Simulation summary

crystal  space group  case  functional  remark  result  lab value
Hf4ZnAlN2  P-6m2  -  r²SCAN  -  DOS within ~0.2 eV of E_F 0.286 states/eV per atom  -
rhombohedral bismuth ferrite  R3c  Hf dopant on a Bi site (Hf_Bi), 1 in every 6 substituted  HSE12  doubtful: the run may have ended in a false, metastable or unconverged electronic or spin state  calculated widest gap in the density of states around E_F 1.132 eV; calculated HOMO-LUMO gap 0.813 eV; maximum local spin moment 4.204 Bohr magnetons  -
Sn₂Ag₄Ba₂SeS₅Te₂  P1  -  HSE06  -  calculated band-gap energy 1.3 eV  -
TiCs₂F₄Cl₂(010) surface  C2/m  10.3 Å slab  PBEsol  -  surface energy γ 0.1 J/m^2  -
Na2UO4  Pbam  (100) surface, 8.5 Å film  HSE06  -  calculated band-gap energy 3.6 eV  -
In2Al5P3As4  R3m  Te substituting for P (next to 4 Al), 1 in 9  HSE06  doubtful: it includes the strain energy of another functional's geometry  substitution energy 1.5 eV  -
lutetium pyrogermanate  C2/m  -  PBEsol  -  compression modulus 136 GPa  -
Zn₇S₄Te₃  R3m  Cd dopant on a Zn site (Cd_Zn) (site 7 of 7), 1 in every 21 substituted  HSE06  -  calculated widest gap in the density of states around E_F 0.986 eV; calculated HOMO-LUMO gap 0.986 eV  -
GeSiO4  Cmmm  (010) surface, 15.3 Å film  HSE06  -  surface energy γ 1.1 J/m^2  -
NbLaBa₂O₆  C2/m  Sc dopant on a Ba site (Sc_Ba), 1 in every 6 substituted  r²SCAN  -  lattice parameter a 10.29 Å; b 6.077 Å; length of lattice vector c 6.032 Å; mean dopant–neighbour distance over the 5 closest atoms 2.131 Å; relative change in mean atomic volume -2.499 %  -
BiLa₆Se₅(010) surface  C2/m  13.0 Å slab  HSE06  -  calculated band-gap energy 0.0 eV  -
Ba₂PN₃(110) surface  Cmcm  5.5 Å slab  r²SCAN  -  calculated band-gap energy 0.9 eV  -
Zn₃Ni₂Pd(110) surface  P4/mmm  3.9 Å slab  r²SCAN  -  work function Φ 4.5 eV  -
Rh6In3B2Sn2  P-62m  neutral Rh vacancy, 26-atom cell  r²SCAN  -  DOS within ~0.4 eV of E_F 0.345 states/eV per atom  -
Rb₂Te₅(001) surface  C2/m  5.1 Å slab  HSE06  -  calculated smallest direct gap 1.345 eV  -
tetragonal barium tungstate  -  Ag dopant on a W site (Ag_W), 1 in every 8 substituted  HSE06  doubtful: it includes the strain energy of another functional's geometry  substitution energy 15.2 eV  -
Al₆WTi  C2/m  Zr dopant on a Ti site (Zr_Ti), 1 in every 6 substituted  r²SCAN  -  substitution energy 0.0 eV  -
PdNiZnIn  F-43m  (110) surface, 10.9 Å film  HSE06  -  work function Φ 4.5 eV  -
full-Heusler SnPd₂Mn  -  Pb dopant on a Sn site (Pb_Sn), 1 in every 8 substituted  r²SCAN  -  lattice parameter a 6.406 Å; mean dopant–neighbour distance over the 8 closest atoms 2.842 Å; relative change in mean atomic volume 0.729 %  -
strontium telluride(112̄0) surface  P6₃/mmc  11.5 Å slab  sX-LDA  -  calculated smallest direct gap 2.119 eV  bulk SrTe (Fm-3m): smallest direct gap 3.6 eV (optical spectroscopy)
scandium(III) sulfide  Fddd  Sb dopant on a Sc site (Sb_Sc) (site 1 of 2), 1 in every 16 substituted  LDA  doubtful: it includes the strain energy of another functional's geometry  substitution energy 4.7 eV  -
Pd₁₄FeTa  P4/mmm  Pt dopant on a Pd site (Pt_Pd) (site 4 of 5), 1 in every 28 substituted  HSE03  -  DOS within ~0.4 eV of E_F 0.603 states/eV per atom; spin polarization P close to the Fermi level -26.52 %; net magnetic moment of the simulation cell (spin only) 10.43 Bohr magnetons; maximum local spin moment 3.844 Bohr magnetons  -
Fr₅HF₄(110) surface  I4/m  13.7 Å slab  PBEsol  -  IP 3.1 eV  -
AlInCo₂Ir₂Hf₂  P4̄m2  Ni dopant on a Co site (Ni_Co), 1 in every 8 substituted  r²SCAN  -  DOS within ~0.4 eV of E_F 0.309 states/eV per atom; spin polarization P close to the Fermi level 67.09 %; net magnetic moment of the simulation cell (spin only) 9.005 Bohr magnetons; maximum local spin moment 1.480 Bohr magnetons  -